{"compound": "monoclinic LaPdGa", "space_group": "C2/m", "method": "DFT (PBEsol)", "E_f [eV/atom]": -0.80}
{"compound": "AlBiS2", "space_group": "C2/c", "method": "r2SCAN meta-GGA", "E_f [eV/atom]": -0.89}
{"compound": "cubic Mo", "space_group": "Im-3m", "system": "+1.6% biaxial strain in the (110) plane", "method": "r²SCAN+D3(BJ)", "cell volume per atom [Å3/atom]": 15.7, "experiment": "unstrained Mo (Im-3m): volume 15.59 Å³/atom (diffraction)"}
{"compound": "rhombohedral ordered Sn0.4Si0.4Ge0.2", "space_group": "R3m", "system": "-0.8% uniaxial strain along [0001]", "method": "PBEsol+SOC", "DOS near EF (about ±0.2 eV) [states/eV per atom]": 0.048}
{"compound": "cubic K2NaAs", "space_group": "F-43m", "method": "DFT-LDA", "E_f [eV/atom]": -0.38}
{"compound": "trigonal PdCo2InSb", "space_group": "P3m1", "method": "PBEsol+DMFT", "largest paramagnetic-state d-shell local moment at long times [μB]": 0.348, "instantaneous d-shell moment (maximum over sites) [μB]": 1.449, "mass enhancement m*/m": 1.537}
{"compound": "tetragonal TaRhCoZn", "space_group": "I-4m2", "system": "at 5 GPa", "method": "r2SCAN meta-GGA", "cell volume per atom [Å3/atom]": 13.3}
{"compound": "tetragonal V4ReCu3As4", "space_group": "I4mm", "method": "PET-MAD-S 1.6 (machine-learned potential)", "E_f [eV/atom]": -0.25}
{"compound": "Ga4Al3As3Sb4", "space_group": "R3m", "method": "DFT (PBEsol)", "Hill shear modulus [GPa]": 32.22, "VRH-averaged elastic modulus E [GPa]": 81.55, "elastic stiffness constant C11 [GPa]": 104.4, "elastic stiffness constant C12 [GPa]": 37.54, "elastic stiffness constant C13 [GPa]": 30.22, "elastic stiffness constant C33 [GPa]": 116.8}
{"compound": "PdNi", "space_group": "R-3m", "method": "BLYP+SOC", "total magnetic moment per atom [μB per atom]": 0.52}
{"compound": "tetragonal SrRh2As2", "space_group": "I4/mmm", "system": "+1.2% uniaxial strain along [001]", "method": "MS2", "cell volume per atom [Å3/atom]": 19.7}
{"compound": "orthorhombic ordered AlAs0.5Sb0.5", "space_group": "Pmm2", "system": "on the lattice of Ga2AsSb", "method": "r2SCAN meta-GGA", "mean nearest-neighbour distance [Å]": 2.516, "Al-site bond length averaged over the 4 nearest neighbours [Å]": 2.558}
{"compound": "tetragonal HfRh2Pd", "space_group": "P4/mmm", "method": "r²SCAN-L", "E_f [eV/atom]": -0.73}
{"compound": "Heusler ScCo2Sn", "system": "-1.5% biaxial strain in the (001) plane", "method": "MS1", "cell volume per atom [Å3/atom]": 14.6, "experiment": "unstrained ScCo2Sn (Fm-3m): volume 14.81 Å³/atom (diffraction)"}
{"compound": "trigonal KRb2Nb3O9", "space_group": "P3m1", "method": "r2SCAN meta-GGA", "cell volume per atom [Å3/atom]": 13.5}
{"compound": "trigonal CdBeZn2S4", "space_group": "P3m1", "method": "LC-ωPBE", "calculated E_gap [eV]": 8.05}